Computed values

compound, space group, method, volume [Å^3/atom], experimental value
As2O3, "Pnn2, No. 34", PBE, 15, As2O3 (P21/c): volume = 15.30 Å³/atom (diffraction)
KPd2AlO6, P-31m, r2SCAN+rVV10, 15, -
CoGa2Ge, "P42/mnm, No. 136", r2SCAN, 16, -
HfN2OTh, "Pnma, No. 62", r2SCAN, 14, -
O15Pb2W5, "P4/mbm, No. 127", r2SCAN, 13, -
CuGeO4Zn, "Pccm, No. 49", r2SCAN, 13, -
Ni9Sc2Ti, "R-3m, No. 166", PBE, 13, -
jadeite (NaAlSi2O6), C2/c, PBEsol, 10, "volume = 10.03 Å³/atom (175 K, diffraction)"
LiO4Rb, "I-42d, No. 122", r2SCAN, 15, -
B4FeW3, "Pmm2, No. 25", r2SCAN, 10, -
AlO4P-34, -, r2SCAN+rVV10, 23, "AlO4P (P3221): volume = 12.88 Å³/atom (298 K, diffraction)"
F9Li7V, "Cm, No. 8", r2SCAN+U, 9, -
RbFe2(PO4)2, I-4, r2SCAN, 18, -
1T-MnSe2, -, r2SCAN, 22, MnSe2 (Pa-3): volume = 22.02 Å³/atom (diffraction)
L10 FePt, -, PBE, 14, volume = 13.70 Å³/atom (diffraction)
LaZnAl3, I4mm, r2SCAN, 20, -
C3O6Rb2, "P2/m, No. 10", r2SCAN, 16, -
Au2BiK, "P63/mmc, No. 194", r2SCAN, 31, -
Cu13Se5Te11Ti5, "P1, No. 1", r2SCAN+rVV10, 23, -
INO3, "Pnma, No. 62", r2SCAN+rVV10, 17, -
Br2OSe, "I-4, No. 82", r2SCAN+D4, 29, -
CMnN2, "R-3m, No. 166", HSE06, 12, -
Au2ICl, Amm2, r2SCAN+rVV10, 29, -
I2OSi, "Cmc21, No. 36", r2SCAN+rVV10, 36, -
Al3Br15La2, "R32, No. 155", r2SCAN, 55, -
CaS2O3·6H2O, "P-1, No. 2", r2SCAN+rVV10, 9, "volume = 9.61 Å³/atom (293 K, diffraction)"
CaMnTe3V, "P-6m2, No. 187", r2SCAN+rVV10, 26, -
CuF5Na2, "P4/m, No. 83", r2SCAN, 15, -
Ca2ReTcO6, P-1, r2SCAN, 12, -
CdGeNa2Se4, "I-42m, No. 121", r2SCAN+rVV10, 28, -
GeO3Sr, "P212121, No. 19", PBE, 16, "GeO3Sr (C2/c): volume = 15.91 Å³/atom (293 K, diffraction)"
RbAg3Br4, Pmn21, r2SCAN, 33, -